Computed values

- Rh2TiSi (I4/mmm, No. 139): DFT (r2SCAN) magnetic moment 0.0 μB/atom
- Co8Ge (I4/mmm, No. 139): DFT (r2SCAN) mean atomic volume 11 A^3/atom
- AgPtO2 (P2/m): DFT (r2SCAN) shear modulus G 37 GPa, modulus of elasticity 101 GPa
- Sc4AsTe3 (P63/mmc): r2SCAN+rVV10 ratio of the second-largest to the largest principal plasma energy 1, fraction of incident solar radiation absorbed by a flat surface 60 %, −ε′/ε″ (800 nm) 0.00, reflectance at 800 nm 35 %, polarization contrast in reflectance at 800 nm 2 points
- Cu2ScO4 (C2/c, No. 15): r2SCAN+U phonon mean free path at 50% cumulative lattice thermal conductivity at 300 K (BTE, r2SCAN+U) 44.5 nm, four-phonon contribution to the total scattering rate of heat-carrying phonons at 300 K (BTE, r2SCAN+U) 3.0 %
- Na4CrO5 (I4, No. 79): DFT (r2SCAN) shear modulus G 33 GPa, modulus of elasticity 82 GPa
- Ag2BeSiTe4 (I-42m, No. 121): strained cells' levels (r2SCAN, without spin-orbit coupling) electron deformation potential 3.0 eV
- BeSnAsP (I212121, No. 24): DFT (r2SCAN) crystal density 4.61 g/cm3, energy above the convex hull of competing phases 8 meV atom⁻¹, cohesion energy 3.60 eV/atom
- LuMoO4 (P2/c, No. 13): DFT (r2SCAN) crystal density 7.95 g/cm3, cohesion energy 6.44 eV/atom
- La5CoGa2 (Pbam, No. 55): r2SCAN+rVV10 mean atomic volume 28 A^3/atom
- Y2Sc2Tl2O (I4/mmm, No. 139): Boltzmann equation in r2SCAN fraction of the phonon thermal conductivity carried by interband tunneling at 300 K (r2SCAN BTE) 1.41 %, r2SCAN Boltzmann-equation mean phonon linewidth relative to frequency at 300 K 1.46 %
- GdY2Ni9 (R-3m), (10-11) surface: DFT (r2SCAN) vacuum work function 3.1 eV
- ScZr3O(100) (Pm-3m, No. 221): DFT (r2SCAN) surface energy σ 1.4 J/m2
- trigonal iridium ditelluride: r2SCAN+D4, from the Fermi surface ⟨ω_p⟩ 4.99 eV; vs measured: plasma energy 4.84 eV (single crystal, in the basal plane, 300 K, reflectance)
- Zn3BeTe4 (I-42m, No. 121), temperature: 300: Boltzmann equation in r2SCAN+rVV10 isotropically averaged lattice contribution to the thermal conductivity at 300 K (vdW-corrected r2SCAN) 15.8 W/m·K, worst-direction phonon thermal conductivity k_ph at 300 K (Boltzmann transport, r2SCAN) 15.11 W/m·K, κ_L,max/κ_L,min at 300 K (r2SCAN, BTE) 1.07, r2SCAN Boltzmann-equation mean phonon linewidth relative to frequency at 300 K 0.69 %, fraction of the phonon thermal conductivity carried by interband tunneling at 300 K (r2SCAN BTE) 0.57 %
- Ir4Cu (R-3m): phonons alone in r2SCAN, at 300 K mean free path of conduction electrons at 300 K with the r2SCAN meta-GGA 7.9 nm